| crystal | symmetry | system | experiment | theory | remark | result |
|---|---|---|---|---|---|---|
| Ni4Pt5Al9 | P-3m1 | - | - | PBE | - | enthalpy of formation -0.82 eV/atom |
| LaAuO3 | Pbcm | - | - | an optimally tuned hybrid (PBE-based) | - | short-range HFX fraction αSR (tuned) 21.7 %; WF spread Ω for the orbital used to tune the hybrid 1.29 Å² |
| HoAgSe2 | P3m1 | - | - | HSE06 | 4f levels left out | calculated minimum direct band gap 2.61 eV |
| Li2TiV2O6 | C2/m | - | - | r2SCAN+U | - | highest magnetic moment on any atom 1.47 μB; saturation magnetization 0.00 T; ferromagnetic stabilization energy relative to the lowest competing magnetic order -40 meV per magnetic atom |
| SrIr4B4 | P4_2/n | - | - | PBE | - | calculated electronic band gap 0.00 eV |
| Lu2W3O12 | R32 | - | - | PBE | - | crystal density 4.96 g/cc; energy relative to the most stable decomposition products 24 meV/atom; crystal binding energy relative to isolated atoms 6.84 eV/atom |
| BaPdAs | P-6m2 | - | - | r2SCAN | - | enthalpy of formation -1.07 eV/atom |
| LiHf2Mo | Fm-3m | - | - | r2SCAN | - | bulk modulus B 121 GPa |
| InCr3V2S8 | Cm | - | - | r2SCAN | - | crystal density 4.05 g/cc; energy relative to the most stable decomposition products 66 meV/atom; crystal binding energy relative to isolated atoms 4.31 eV/atom; density of states at the Fermi energy 0.08 per eV per atom |
| Cu2MgO4 | Fd-3m | double counting: following, kelvin: 600 | - | PBEsol+DMFT at 600 K with no U on the anions | - | spectral weight on magnetic ions normalised to the total at the poorer edge of the DMFT energy gap, assigned 0 if there is no gap or a broad band sets it 0.0 % |
| K3TlBr4 | Pm-3m | - | - | r2SCAN+rVV10 | - | enthalpy of formation -1.72 eV/atom |
| Co3FeSe4S4 | R3 | - | - | r2SCAN | - | crystal density 6.13 g/cc; energy relative to the most stable decomposition products 47 meV/atom; crystal binding energy relative to isolated atoms 3.76 eV/atom; density of states at the Fermi energy 0.28 per eV per atom |
| Dy2InGe2 | P4/mbm | - | - | r2SCAN | - | crystal density 8.63 g/cc; energy relative to the most stable decomposition products -1 meV/atom; density of states at the Fermi energy 0.45 per eV per atom |
| ordered MnSb0.5As0.5 | Pnma | - | - | r2SCAN | - | highest magnetic moment on any atom 3.80 μB; saturation magnetization 1.11 T; absolute value of the spin polarization at EF 7 %; ferromagnetic stabilization energy relative to the lowest competing magnetic order 54 meV per magnetic atom |
| LiMnIrSb | F-43m | - | - | r2SCAN | - | elastic shear modulus 48 GPa; Young's modulus (Y) 129 GPa |
| CsCuO | I4/mmm | - | - | r2SCAN | - | crystal density 4.80 g/cc; energy relative to the most stable decomposition products -52 meV/atom; crystal binding energy relative to isolated atoms 3.54 eV/atom |
| LiMnP | P4/nmm | - | - | r2SCAN+rVV10 | - | enthalpy of formation -0.75 eV/atom |
| Tb2Ni2Al | Immm | - | - | r2SCAN | - | elastic shear modulus 37 GPa; Young's modulus (Y) 99 GPa |
| RbSbO2 | C2/c | - | - | HSE06 | - | calculated minimum direct band gap 3.14 eV |
| Sc2CI2 | R-3m | start: r²SCAN | - | GW (G₀W₀@r2SCAN) | - | calculated electronic band gap 1.28 eV |
| LiUCu2P2 | P-3m1 | - | - | PBE | - | atomic volume 15.1 Å3/atom |
| GaSeBr | Pnma | gap: HSE06, wavelength: 589, thickness: 500 | - | r2SCAN+rVV10 with independent particles and HSE06's gap, at 589 nm | - | n at 589 nm (for ħω < direct Eg) 2.37; birefringence Δn at 589 nm for a photon energy below the direct gap 0.064 |
| Nd2O2(O2) | C2/m | - | - | HSE06 | 4f levels left out | calculated minimum direct band gap 5.48 eV |
| cubic perovskite CsCaF3 | Pm-3m | - | - | r2SCAN+rVV10 | - | crystal density 4.22 g/cc; energy relative to the most stable decomposition products -12 meV/atom; crystal binding energy relative to isolated atoms 4.92 eV/atom |
| LiIrB | Fddd | - | - | PBE | - | crystal density 9.26 g/cc; energy relative to the most stable decomposition products 201 meV/atom; crystal binding energy relative to isolated atoms 5.38 eV/atom; density of states at the Fermi energy 0.18 per eV per atom |
| Co2CrI6 | Pnnm | - | - | r2SCAN+U+rVV10 | - | highest magnetic moment on any atom 3.70 μB; saturation magnetization 0.00 T; ferromagnetic stabilization energy relative to the lowest competing magnetic order -32 meV per magnetic atom |
| La4O4Se3 | P-1 | - | La4O4Se3 (Amm2): optical gap = 1.9 eV (roughly, at an unstated temperature, by diffuse reflectance) | G0W0 with spin-orbit coupling | - | calculated electronic band gap 1.87 eV |
| TaTc | Pm-3m | - | volume = 15.96 Å³/atom (diffraction) | r2SCAN+rVV10 | - | atomic volume 15.8 Å3/atom |
| C40 CrSi2 | - | - | formation enthalpy = -23.1 kcal/mol (298 K) | PBE | - | enthalpy of formation -0.36 eV/atom |
| LuScCl3 | C2/m | - | - | HSEsol | - | energy relative to the most stable decomposition products 22 meV/atom |
| CsBi2CuS4 | Cmc21 | - | - | PBE | - | crystal density 5.59 g/cc; energy relative to the most stable decomposition products 23 meV/atom; crystal binding energy relative to isolated atoms 3.25 eV/atom |
| Rh3Tl4Bi2 | I4/mcm | - | - | r2SCAN | - | enthalpy of formation -0.04 eV/atom |